{"formula": "InGa2P2As", "sg": "Cm", "case": "neutral As vacancy, 36-atom cell", "xc": "LAK", "remark": "doubtful: the moment doesn't fit the electron count, so bands are partly filled on this k-mesh", "M_tot per cell [μB]": 0.895, "largest local spin magnetic moment μ_spin [μB]": 0.146}
{"formula": "HfZrTa₂Se₈", "case": "nanosheet", "xc": "DFT-PBE", "electron work function [eV]": 4.85}
{"formula": "trigonal TiCoSi", "sg": "P31m, No. 157", "case": "neutral V_Si (next to 6 Co and 3 Ti), 27-atom cell", "xc": "DFT-PBEsol", "electronic density of states near the Fermi level (within about 0.4 eV) [states/eV per atom]": 0.792}
{"formula": "rhombohedral Hf₂Zr₂C₃N", "sg": "R3̄m, No. 166", "case": "Bi_Hf, 1 in 8", "xc": "DFT (LDA)", "electronic density of states near the Fermi level (within about 0.4 eV) [states/eV per atom]": 0.142}
{"formula": "HfTiSi4", "sg": "F222", "case": "Nb substituting for Hf, 1 in 6", "xc": "MACE-MPA-0 (machine-learned potential)", "energy of substitution [eV]": -0.47}
{"formula": "monoclinic In₂Al₈P₅Sb₄As", "sg": "Cm, No. 8", "xc": "DFT-r2SCAN", "mean bond length at the Sb site for 4-fold coordination [angstrom]": 2.652, "mean bond length at the As site for 4-fold coordination [angstrom]": 2.546}
{"formula": "rhombohedral Sn₃SSe₅", "sg": "R3, No. 146", "xc": "PET-OMat-S+D3(BJ) (machine-learned potential)", "elastic constant C44 [GPa]": 9.37, "Poisson's ratio (Hill)": 0.286}
{"formula": "rhombohedral ordered Mg₀.₅Zn₀.₅O", "sg": "R3m, No. 160", "observed": "Mg0.5Zn0.5O (alloy, P63mc): band gap = 4.5 eV (film)", "xc": "PBE0@PBE", "theoretical E_g (direct) [eV]": 4.086}
{"formula": "wurtzite zinc sulphide", "sg": "P6₃mc, No. 186", "case": "(101̄0) face, 9.8 Å film", "observed": "ZnS (phase not stated): ionisation energy = 7.5 eV", "xc": "PBE+D3(BJ)", "ionization energy [eV]": 5.94}
{"formula": "FePd", "sg": "P63/mmc", "xc": "MACE-MPA-0 (machine-learned potential)", "lowest zone-center optical phonon frequency (negative if imaginary) [1/cm]": 72.95}
{"formula": "tetragonal ordered Cd₀.₅Hg₀.₅Te", "sg": "P4̄m2, No. 115", "xc": "DFT-HSE06", "remark": "doubtful: it includes the strain energy of another functional's geometry", "energy relative to the composition-weighted average of HgTe and CdTe in their F4̄3m forms [meV/atom]": 7.121}
{"formula": "iridium", "xc": "DFT-PBEsol", "electronic density of states near the Fermi level (within about 0.2 eV) [states/eV per atom]": 0.892, "mean Fermi speed [10⁵ m/s]": 8.094}
{"formula": "orthorhombic ordered Cd₀.₂₅Mg₀.₇₅O", "sg": "Amm2, No. 38", "xc": "DFT-PBE", "effective mass of electrons [m_0]": 0.32}
{"formula": "3R-CaSi2", "sg": "R-3m", "case": "(10-11) surface, 16.1 Å film", "xc": "DFT-r2SCAN", "remark": "doubtful: it includes the strain energy of another functional's geometry", "E_surf [J/m^2]": 1.05}
{"formula": "α-quartz silica", "observed": "SiO2 (amorphous): electron mass = 0.5 m_e (film, tunnelling effective mass, thermally grown thin oxide, Fowler-Nordheim tunnelling)", "xc": "DFT-PBEsol", "effective mass of electrons [m_0]": 0.50}
{"formula": "monoclinic InGaO₃", "sg": "Cm, No. 8", "observed": "InGaO3 (P63/mmc): volume = 11.42 Å³/atom (diffraction)", "xc": "DFT-PBE", "atomic volume [Å³/atom]": 12.7}
{"formula": "ordered W₀.₅Mo₀.₅Si₂", "case": "slab cut parallel to the (100) plane, about 9 Å thick ({110} on the underlying tetragonal axes)", "xc": "DFT-r2SCAN", "electron work function [eV]": 4.26}
{"formula": "W3Mo2Si10", "sg": "C2/m", "xc": "PW91", "remark": "doubtful: it includes the strain energy of another functional's geometry", "enthalpy of formation [eV/atom]": -0.34}
{"formula": "tetragonal NbRu₃", "sg": "P4/mmm, No. 123", "case": "Cu_Ru (site 2 of 2), under -1.6% of biaxial strain in the (001) plane, 4.17% Cu", "xc": "DFT-PBE", "electronic density of states near the Fermi level (within about 0.4 eV) [states/eV per atom]": 1.004}
{"formula": "B82-Zr2Al", "sg": "P63/mmc", "case": "(11-20) surface, 7.3 Å film", "xc": "DFT-PBEsol", "electron work function [eV]": 4.22}
{"formula": "wurtzite CdTe", "sg": "P63mc", "case": "(11-20) surface, 11.7 Å film", "observed": "CdTe (cubic, F-43m): electron affinity = 4.28 eV", "xc": "RPBE+D3", "electron affinity (EA) [eV]": 3.80}
{"formula": "tetragonal BaSrCu₄O₄", "sg": "I4̄m2, No. 119", "xc": "rigid-ion Morse (force field)", "remark": "doubtful: it relaxed to a cell whose proportions differ from the given one's by over 8%", "largest normal-mode wavenumber at the simulation cell's Brillouin-zone center [1/cm]": 663.5, "energy relative to the composition-weighted average of SrCu₂O₂ and BaCu₂O₂ in their I41/amd forms [meV/atom]": 11.37}
{"formula": "orthorhombic VTaO₄", "sg": "Cmmm, No. 65", "xc": "revTPSS", "electronic density of states near the Fermi level (within about 0.4 eV) [states/eV per atom]": 0.416, "spin polarization near E_F [%]": 91.65, "largest local spin magnetic moment μ_spin [μB]": 1.767}
{"formula": "tetragonal cobalt(II) selenide", "sg": "P4/nmm, No. 129", "case": "nanosheet, 2 layers", "xc": "DFT (LDA)", "electron work function [eV]": 4.04}
{"formula": "rhombohedral GeSi₂N₄", "sg": "R3m, No. 160", "case": "O_N (site 3 of 4), 1 in 16", "xc": "DFT-r2SCAN", "energy of substitution [eV]": -0.11}
{"formula": "triclinic ordered PbSe₀.₅Te₀.₅", "sg": "P1̄, No. 2", "case": "neutral V_Pb (next to 2 Se and 4 Te), 24-atom cell", "xc": "DFT-PBEsol", "average outward relaxation of the first-neighbor shell around the defect [angstrom]": -0.025, "maximum change in position of a host atom [angstrom]": 0.226}
{"formula": "HfPt₃S₃Te₃Se₂", "case": "nanosheet", "xc": "DFT-PBEsol", "remark": "doubtful", "electron work function [eV]": 4.72}
{"formula": "ZrSnS2Se2", "sg": "P2/m", "case": "sheet, 3 layers", "xc": "r2SCAN+rVV10+SOC", "remark": "doubtful", "electronic density of states near the Fermi level (within about 0.2 eV) [states/eV per atom]": 0.085}
{"formula": "Na5InSe2S2", "sg": "P21", "xc": "DFT-PBEsol", "atomic volume [Å³/atom]": 24.5}
{"formula": "hexagonal MgLiP", "sg": "P6̄2m, No. 189", "case": "(101̄0) face, 5.7 Å film", "xc": "PET-OMat-S+D3(BJ) (machine-learned potential)", "E_surf [J/m^2]": 1.36}
{"formula": "orthorhombic MoSeTe", "sg": "Pmma, No. 51", "case": "nanosheet, 1 layer", "xc": "PBE+D3(BJ)", "nearest-neighbor distance averaged over all atoms [angstrom]": 2.593, "vertical distance between the top and bottom atoms [angstrom]": 3.683, "length of lattice vector a [angstrom]": 3.394, "cell parameter along the b axis [angstrom]": 5.859}
{"formula": "rhombohedral KNN", "sg": "R3, No. 146", "observed": "Na0.5K0.5NbO3 (alloy, Amm2): density = 4.46 g/cm³ (ceramic, hot pressed, 98.9% dense)", "xc": "DFT-PBE", "ρ_calc [g cm⁻³]": 4.364, "nearest-neighbor distance averaged over all atoms [angstrom]": 2.046, "length of lattice vector a [angstrom]": 5.683, "c-axis lattice parameter [angstrom]": 14.03, "mean bond length at the Na site for 6-fold coordination [angstrom]": 2.689, "mean bond length at the K site for 6-fold coordination [angstrom]": 2.787}